Simulation summary

With r²SCAN, we obtain for Pt₂Pd₄B (Fddd) a volume of 14.2 Å³/atom.
With r²SCAN, we obtain for TaK₂SbO₆ (Fm-3m) a volume of 12.6 Å³/atom.
Calculations on AlBiBa₂Te₃Se₂ (P2₁/c) with r²SCAN yield a volume of 35.0 Å³/atom.
Calculations on Zn2CoO3 (Imm2) with r²SCAN yield a volume of 11.8 Å³/atom.
Calculations on Ni₂NaKO₄ (P2₁/c) with r2SCAN+U yield a volume of 10.7 Å³/atom.
With r²SCAN, we obtain for YScTe2 (Pmma) a volume of 27.8 Å³/atom.
Calculations on MgNiTiO(PO4)2 (Pnma) with r2SCAN+U yield a volume of 11.6 Å³/atom.
Calculations on Ga₂Nb₃ (P4/mbm) with r2SCAN+rVV10 yield a volume of 16.6 Å³/atom. Experimentally, it has a volume of 16.77 Å³/atom (diffraction).
Calculations on Al₃CuNi (Cmcm) with r²SCAN yield a volume of 14.0 Å³/atom.
With r²SCAN, we obtain for rhombohedral perovskite NiLaO₃ a volume of 11.3 Å³/atom. When it is measured, the volume is 11.25 Å³/atom (diffraction).
Calculations on BeMg₂P₂ (P6₃/mmc) with HSE yield a volume of 19.1 Å³/atom.
With HSE, we obtain for Ti₂HfO₆ (Pbcn) a volume of 10.4 Å³/atom.
Calculations on Al₂HgBa₃O₅Te (P2₁3) with r²SCAN yield a volume of 20.4 Å³/atom.
Calculations on V₃Na₈KO₃S₉ (P2₁) with HSE yield a volume of 22.1 Å³/atom.
With r2SCAN+rVV10, we obtain for Ga₄As₂S₃ (Cmc2₁) a volume of 22.5 Å³/atom.
Calculations on TiSi₂N₄ (P-3m1) with HSE yield a volume of 10.9 Å³/atom.
Calculations on InZn₃CuS₅ (P1) with r²SCAN yield a volume of 20.2 Å³/atom.
Calculations on CsCl-type CuSc with r²SCAN yield a volume of 16.9 Å³/atom. When it is measured, the volume is 17.26 Å³/atom (diffraction).
Calculations on CdTe2 (Pnnm) with r²SCAN yield a volume of 32.4 Å³/atom.
With r²SCAN, we obtain for Li2PtSi3 (P63/mmc) a volume of 14.4 Å³/atom.
With r²SCAN, we obtain for AuOCl (R-3) a volume of 19.4 Å³/atom. In the lab, it shows a volume of 18.98 Å³/atom (diffraction).
Calculations on Bi₄NbCs₇ (Pmn2₁) with r²SCAN yield a volume of 50.5 Å³/atom.
Calculations on Cd₃Li₂Cl₈ (C2/m) with r²SCAN yield a volume of 23.8 Å³/atom.
With r2SCAN+rVV10, we obtain for AgPdMg₂GeSb (I2₁2₁2₁) a volume of 20.2 Å³/atom.
Calculations on BeAl2SiN4 (I-4) with r2SCAN+rVV10 yield a volume of 9.3 Å³/atom.
Calculations on Mo₂NaO₄ (P-1) with r²SCAN yield a volume of 12.4 Å³/atom.
Calculations on Mo2O3(PO4)2 (Fmm2) with r2SCAN+U yield a volume of 13.7 Å³/atom. Experimentally, Mo2O3(PO4)2 (Pnma) has a volume of 13.79 Å³/atom (diffraction).
Calculations on MoSi₂N₄ (P6₃/mmc) with r2SCAN+rVV10 yield a volume of 10.2 Å³/atom.
Calculations on Ga₂HgSe₂ (R-3m) with r2SCAN+rVV10 yield a volume of 26.4 Å³/atom.
Calculations on delafossite ScCuO₂ (R-3m) with r²SCAN yield a volume of 12.8 Å³/atom. Experiment gives it a volume of 12.75 Å³/atom (diffraction).
With r²SCAN, we obtain for ReHfC₂ (P6₃/mmc) a volume of 11.1 Å³/atom.
With r²SCAN, we obtain for IrLa₂O₆ (P2₁/c) a volume of 14.7 Å³/atom.